First-principles data

r2SCAN+D4 run on tetragonal Cu2LaO4 [I41/a], neutral Cu vacancy (VCu), pure-element reservoirs, 28-atom supercell (remark: doubtful: it includes the strain energy of another functional's geometry) finished: E_form = 3.2 eV
DFT-r2SCAN run on α2-AlTi3, (10-11) face, thickness t = 6.7 Å finished: E_surf = 2.2 J/m2
DFT-PBEsol run on tetragonal In3Sc2Sr [P4/mmm] finished: ΔHf = -0.5 eV atom⁻¹
HSEsol run on AuCaGa2Pd, (100) thin film, ca. 8 Å thick, in the ordered crystal's own setting, outermost Au sites occupied by Cu finished: E_vac − EF = 3.7 eV
PET-OMat-S (machine-learned potential) run on orthorhombic TaTe8V2W [Imm2] (remark: doubtful: it includes the strain energy of another functional's geometry) finished: ΔHf = -0.3 eV atom⁻¹
DFT (LDA) run on CoO2Pd delafossite finished: density of states within about 0.4 eV of the Fermi energy = 0.440 states/eV per atom
DFT-PBEsol run on cubic Mo13Nb3 [Pm-3m], neutral Mo vacancy (VMo) (site 4 of 4), 32-atom host supercell, Mo-rich regime (remark: doubtful) finished: E_form = 3.5 eV
N12 run on delafossite AlCuO2 [R-3m], Co on the Al site (CoAl), 1/16 substitution (remark: doubtful: it includes the strain energy of another functional's geometry) finished: ΔE_sub = 4.7 eV
DFT-PBEsol run on hexagonal FLaS [P-6m2], (11-20) face, thickness t = 4.1 Å finished: EA = 5.0 eV
DFT-r2SCAN run on monoclinic Co2InY2 [C2/c] finished: magnetic moment per atom = 0.3 μ_B/atom
DFT-HSE06 run on rhombohedral C5Hf6 [R-3m], neutral Hf vacancy (VHf) (site 2 of 3), 33-atom host supercell, C-rich regime (remark: doubtful: it includes the strain energy of another functional's geometry) finished: E_form = 2.0 eV
DFT (LDA) run on triclinic AgH2O5S [P-1], neutral H vacancy (VH) (site 1 of 2), 36-atom simulation cell finished: total spin magnetic moment of the cell = 0.999 μB, highest spin magnetic moment among all atomic sites = 0.389 μB
GW (G₀W₀@HSE06) run on monoclinic MgO4W, Sc on the W site (ScW), 1/4 substitution finished: calculated largest Eg near the Fermi energy = 2.320 eV, calculated E_gap (HOMO-LUMO) = 2.102 eV [experiment: undoped MgO4W (P2/c): band gap 4.95 eV (77 K, excitation threshold of thermally stimulated luminescence)]
DFT-r2SCAN run on triclinic Mo6Nb2Ti [P-1], (0 1 0) face, thickness t = 13.3 Å finished: E_surf = 2.8 J/m2
DFT-PBEsol run on monoclinic Al8AsGa2P4Sb5 [C2] finished: ΔHf = -0.2 eV atom⁻¹
DFT-HSE06 run on orthorhombic Sb3Sc3TeY [Amm2] finished: calculated energy band gap = 0.0 eV
DFT (LDA) run on monoclinic Ba2Sb4Sn2Sr [C2/m], (0 1 0) face, thickness t = 5.3 Å (remark: doubtful: it includes the strain energy of another functional's geometry) finished: E_surf = 0.5 J/m2
DFT-HSE06 run on tetragonal Cd2Cs3O8Ti2Tl [P-4] finished: strong optical absorption onset E_onset at 10 μm⁻¹ = 4.842 eV, reflectance R at λ = 589 nm = 9.299 %, index of refraction n for 589 nm light = 1.877, extinction coefficient at 589 nm = 0.000, index of refraction n for 193 nm light = 2.215, extinction coefficient at 193 nm = 0.494
DFT-PBEsol run on orthorhombic B2TiW [Amm2], neutral Ti vacancy (VTi), pure-element reservoirs, 28-atom supercell finished: E_form = 5.4 eV
MACE-MPA-0 (machine-learned potential) run on CuPt-ordered AsIn2P, Zn on the In site (ZnIn) (next to 3 As and 1 P), 1/14 substitution finished: ΔE_sub = -0.1 eV
DFT (LDA) run on monoclinic PtSSe2Y4 [P2/m], neutral Pt vacancy (VPt), 32-atom simulation cell finished: density of states within about 0.4 eV of the Fermi energy = 0.567 states/eV per atom
DFT-HSE06 run on orthorhombic Mg6Pd5Sn [Immm], (0 1 0) face, thickness t = 10.0 Å finished: E_vac − EF = 3.3 eV
DFT-PBEsol run on orthorhombic Cs3O2S2V [Imm2], (1 0 0) face, thickness t = 6.5 Å finished: avg. NN distance rNN = 2.243 Å, film thickness measured between the outermost atomic centers = 3.648 Å, shortest interatomic distance d_min = 1.681 Å
DFT-r2SCAN run on hexagonal Cd3S2Te [P63mc], (10-10) face, thickness t = 7.4 Å finished: VBM depth below vacuum = 5.4 eV
DFT (LDA) run on tetragonal MgO2Zn [I-42d], neutral Mg vacancy (VMg), biaxially strained by +0.75% in the (001) plane, cell of 32 atoms finished: total spin magnetic moment of the cell = 2 μB, highest spin magnetic moment among all atomic sites = 0.351 μB
DFT-r2SCAN run on Sc4SbTe2S2 [C2/m] finished: volumetric mass density = 4.694 g/cm³, avg. NN distance rNN = 2.726 Å, lattice parameter a = 13.18 Å, b lattice parameter = 3.878 Å, lattice constant c = 9.710 Å, β (conventional cell) = 117.7 deg
DFT-HSE06 run on RuNi4Al5 [C2/m], (100) surface, 17.8 Å film finished: density of states within about 0.2 eV of the Fermi energy = 0.278 states/eV per atom
PET-MAD-S 1.6 (machine-learned potential) run on monoclinic Cd4MgY2 [C2/m] finished: Hill shear modulus = 24.09 GPa, E_VRH = 63.27 GPa, highest zone-center phonon frequency of the computed cell = 248.6 cm^-1, νH = 0.313, aggregate compressional wave velocity VP = 3.710 km/s, transverse acoustic velocity vT in polycrystalline form = 1.935 km/s
SevenNet-l3i5 (machine-learned potential) run on tetragonal GaMgPd4Y6 [I4/mmm] finished: ΔHf = -0.7 eV atom⁻¹
DFT-PBEsol run on monoclinic BrCsF2Sn [Cm], neutral Li at an interstitial site (Li_i), pure-element reservoirs, 35-atom supercell finished: E_form = -0.6 eV
WC run on Ba2SnTe3 [C2/c], (001) surface, 18.1 Å film finished: calculated minimum direct band gap = 1.623 eV
GAM run on orthorhombic GaOSc3 [Cmcm] (remark: doubtful: it includes the strain energy of another functional's geometry) finished: ΔHf = -1.3 eV atom⁻¹